GGA-PBEsol gives SnSi4 (tin silicide) (space group No. 12) (on the lattice of GeSi4) a shear modulus (Hill average) of 47.86 GPa, a Young's modulus (Hill average) of 126.0 GPa, a Poisson's ratio (Hill average) of 0.317, a longitudinal speed of sound in a polycrystal of 6.906 km/s, a transverse speed of sound in a polycrystal of 3.578 km/s and an elastic Debye temperature of 435.5 K.
GGA-PBEsol predicts that PZT 50/50 (space group No. 99) has a lattice constant a of 5.634 Å, a lattice constant c of 4.264 Å, a density of 7.968 g/cm³ and a mean distance to the nearest neighbour of 2.038 Å.
GGA-PBEsol predicts that CaFeSi2O6 hedenbergite (-0.75% uniaxial strain along [001]) has a volume of 11.0 Å³ per atom. Measurements on unstrained CaFeSi2O6 (C2/c) find a volume of 11.35 Å³/atom (diffraction).
vdW-DF-cx gives Mn2P2S3Se3 (space group R3) (remark: doubtful) a hole mass (harmonic mean over directions) of 1.149 m_e.
LAK predicts that CsKBrI (space group No. 99) (-1% biaxial strain in the (100) plane) has a calculated smallest direct gap of 4.441 eV.
optB88-vdW gives CdMnSe2 (space group C2/m) a largest spin moment on one atom of 4.121 μB.
LDA (VWN) predicts that NiCoSi2 (nickel cobalt silicide) (space group No. 123) has a density of states within about 0.2 eV of the Fermi level of 0.528 states/eV per atom and a mean Fermi velocity of 4.213 10⁵ m/s.
PW91 predicts that Sr2PbTiO6 (strontium lead titanium oxide) (space group No. 123) has an energy of formation of -2.44 eV per atom.
GGA-PBE gives TaGeSi (space group No. 107) a density of 9.992 g/cm³, a mean distance to the nearest neighbour of 2.733 Å, a lattice constant a of 3.343 Å, a lattice constant c of 8.378 Å and a mean distance from the Ta site to its 10 nearest neighbours of 2.753 Å.
MACE-MPA-0 (machine-learned potential) predicts that iron diarsenide (space group No. 58) has a volume of 14.9 Å³ per atom. As measured, FeAs2 (Pnnm) has a volume of 15.24 Å³/atom (diffraction).
GGA-PBEsol predicts that GeSi4C5 (space group No. 156) has a volume of 10.7 Å³ per atom.
GGA-PBEsol predicts that InAl5N5As (space group No. 156) has an elastic constant C33 of 186.5 GPa and an elastic constant C44 of 47.17 GPa.